Computed values

With PBE, we obtain for Si substituting for Al in InAlO3 (space group R3c) (1 in 8) (remark: doubtful: it includes the strain energy of another functional's geometry) a substitution energy of 2.32 eV.
With r²SCAN, we obtain for Ga on the Pb site (GaPb) in macedonite (PbTiO3) (25% Ga) a net spin moment of the cell of 1 μB and a largest spin moment on one atom of 0.328 μB.
With PBE, we obtain for the (1 1 0) surface plane of L10 PdAu (8.0 Å film) a work function of 5.32 eV.
With PET-OMat-S+D3(BJ) (machine-learned potential), we obtain for tetragonal Al4 As1 P1 Sb2 (space group P-42m) a formation energy of -0.23 eV/atom.
Calculations on cubic Ni1 Ru3 Si8 (space group Pm-3m) with PBEsol yield a bulk modulus of 173 GPa.
With mBJ, we obtain for a neutral H interstitial in zinc-blende ZnS (space group F-43m) (32-atom cell) a net spin moment of the cell of 1 μB and a largest spin moment on one atom of 0.311 μB.
Calculations on a neutral Ga-on-In antisite (site 3 of 3) in In3Ga2AlP6 (space group P3m1) (36-atom cell, from the pure elements) with PBE+D3(BJ) (remark: doubtful: it includes the strain energy of another functional's geometry) yield a formation energy of -0.39 eV.
With PBE, we obtain for a neutral Si vacancy (site 1 of 4) in W3MoSi8 (space group P2/m) (24-atom cell) a density of states within about 0.4 eV of the Fermi level of 0.355 states/eV per atom.
Calculations on Bi on the Se site (BiSe) (next to 3 Sn) in trigonal Pt1 Se4 Sn1 (space group P-3m1) (1 in 16) with PBE yield a density of states within about 0.4 eV of the Fermi level of 0.298 states/eV per atom.
With LDA, we obtain for the (10-10) surface plane of trigonal Cr1 Ge1 Te2 (space group P-3m1) (14.4 Å film) a computed band gap of 0.00 eV.
With PBEsol, we obtain for YScAl2O6 (space group Imm2) a volume of 9.8 Å³/atom.
With PBEsol, we obtain for a two-dimensional structure of Bi3 S2 Sb1 Te4 (remark: doubtful) an electron affinity of 4.44 eV.
Calculations on tetragonal Ga3 Ru1 (space group P42/mnm) with PBEsol yield a lattice constant a of 6.445 Å and a lattice constant c of 6.670 Å. When it is measured, a = 6.473, c = 6.706 Å (diffraction).
With LDA, we obtain for the (10-10) surface plane of anti-CdI2-type Ti2O (space group P-3m1) (12.9 Å film) a work function of 3.43 eV.
With HSE06@PBE, we obtain for the (1 0 0) surface plane of tetragonal rutile SnO2 (4.8 Å film) a computed smallest direct gap of 3.443 eV. Measurements on bulk SnO2 (tetragonal, P42/mnm) find a band gap of 3.6 eV.
Calculations on the (0 1 0) surface plane of monoclinic Al2 Ga1 In1 Sb4 (space group Cm) (6.6 Å film) with revPBE+D3 yield an electron affinity of 4.46 eV.